When Zr2Se [P4/nmm, No. 129] is calculated with DFT-HSE06, the calculated band gap is 0.00 eV.
We ran DFT-HSE06 on Cs2Al2P2S [C2/m, No. 12] (-2% (001) biaxial strain) and found that its calculated band gap is 2.56 eV.
We ran r2SCAN+D3(BJ) on 2H-tungsten diselenide (uniaxial strain ∥ [11-20]: +3%) and found that its calculated band gap is 1.08 eV. As measured, unstrained WSe2 (layer-type, P63/mmc) has a band gap of 1.2 eV.
When wurtzite cadmium sulfide [P63mc, No. 186] (+1% (11-20) biaxial strain) is calculated with DFT (LDA), the calculated band gap is 0.80 eV. As measured, unstrained CdS (P63mc) has a band gap of 2.42 eV (bulk).
We ran DFT-HSE06 on PbSn4SeTe4 [I4mm, No. 107] (+3% (100) biaxial strain) and found that its calculated band gap is 0.25 eV.
We ran DFT-HSE06 on MgZn2O3 [Cmc21, No. 36] and found that its calculated band gap is 3.43 eV. Experimentally, MgZn2O3 (alloy, P63mc) has a band gap of 3.99 eV (film, optical transmission).
We ran DFT-HSE06 on zinc telluride [F-43m, No. 216] and found that its calculated band gap is 2.25 eV. Experiment gives ZnTe (F-43m) a band gap of 2.3 eV (300 K).
When Ti6HfNb2In3 [Cmmm, No. 65] is calculated with DFT-r2SCAN, the calculated band gap is 0.00 eV.
We ran HSE06+D3 on YTeBr [Pmmn, No. 59] (-1% (001) biaxial strain) and found that its calculated band gap is 1.98 eV.
When YC2 [C2/m] is calculated with DFT (LDA), the calculated band gap is 0.00 eV. In the lab, YC2 (I4/mmm) shows a band gap of 0 eV (a metal, no gap).
When AgLiSn2Br6 [R3, No. 146] (keeping the NaLiSn2Br6 lattice) is calculated with DFT-HSE06, the calculated band gap is 3.68 eV.
When Ba2Mg3In [R-3m, No. 166] is calculated with HISS, the calculated band gap is 0.00 eV.